Computed values

formula & space group & system & functional & remark & result & measured \\
\hline
tetragonal Ag$_{2}$MgSn & #123 & - & r2SCAN & - & average DOS within approximately ±0.2 eV of the Fermi level 0.287 states/eV per atom; Hill shear modulus 24.10 GPa; aggregate Young's modulus Y (VRH) 65.42 GPa; stiffness matrix element C11 112.5 GPa; stiffness matrix element C12 57.24 GPa; stiffness matrix element C13 60.43 GPa & - \\
rhombohedral InPbTe & #166 & at the lattice parameters of InGeTe & r2SCAN+rVV10 & - & average DOS within approximately ±0.2 eV of the Fermi level 0.177 states/eV per atom & - \\
trigonal H$_{6}$In$_{2}$Zr & #164 & - & r2SCAN+rVV10 & - & calculated E$_{gap}$ 0.0 eV & - \\
tetragonal Hf$_{2}$MgPd$_{3}$ & #123 & - & HISS & - & atomic volume 18 A^3/atom & - \\
monoclinic Ge$_{2}$Si$_{2}$TaW & #12 & - & PET-MAD-S 1.6 (machine-learned potential) & - & Hill shear modulus 141.2 GPa; aggregate Young's modulus Y (VRH) 329.9 GPa; ν$_{H}$ 0.169; isotropic aggregate V$_{P}$ 5.759 km s⁻¹; aggregate shear-wave velocity V$_{S}$ 3.636 km s⁻¹; Debye temperature derived from elastic moduli 486.5 K & - \\
tetragonal AlAuCuZn & #99 & - & HISS+SOC & - & average DOS within approximately ±0.2 eV of the Fermi level 0.187 states/eV per atom; average band velocity magnitude at E$_{F}$ 12.24 10⁵ m/s & - \\
rhombohedral F$_{6}$FeRb & #166 & - & SCAN & - & magnetization M 0.4 μ_B/atom & - \\
As2Ga2AlSb5 & R3m & - & LDA & doubtful: it includes the strain energy of another functional's geometry & E$_{form}$ 0.1 eV/atom & - \\
CaZn3SeTe3 & R3m & +1.6% biaxial strain in the (0001) plane, other dimensions held & r2SCAN+D3(BJ)-ATM & - & average high-frequency dielectric constant 6.567; zero-frequency electronic refractive index (directional average) 2.563 & - \\
orthorhombic caesium nitrate (CsNO$_{3}$) & #59 & - & MACE-MPA-0 (machine-learned potential) & - & atomic volume 20 A^3/atom & CsNO3 (P31): volume = 17.70 Å³/atom (diffraction) \\
tetragonal NNi$_{2}$Si$_{2}$Sr & #139 & uniaxially strained by +3% along [100], zero transverse strain & r2SCAN & - & nearest-neighbor distance averaged over all atoms 2.086 Å; shortest N–neighbor distance in the first coordination shell 1.734 Å; largest N–ligand distance in the first coordination shell 1.734 Å & - \\
trigonal Be$_{3}$Se$_{5}$TeZn$_{3}$ & #156 & - & PBEsol & - & total (electronic + ionic) dielectric constant 9 & - \\
RbKO2 & C2/c & +2.25% uniaxial strain along [001], other dimensions held & r2SCAN & - & calculated E$_{gap}$ 2.6 eV & - \\
Fe3Rh & Pm-3m & - & PET-OMat-S (machine-learned potential) & not the ground state & incompressibility 85 GPa & - \\
BaSr5SSe3Te2 & Cm & - & r2SCAN & - & total (electronic + ionic) dielectric constant 12 & - \\
orthorhombic Pd$_{2}$V & #71 & uniaxially strained by -0.8% along [001] & MEAM (force field) & - & elastic strain energy 0.574 meV/atom; uniaxial stress (tension positive) -1.629 GPa & - \\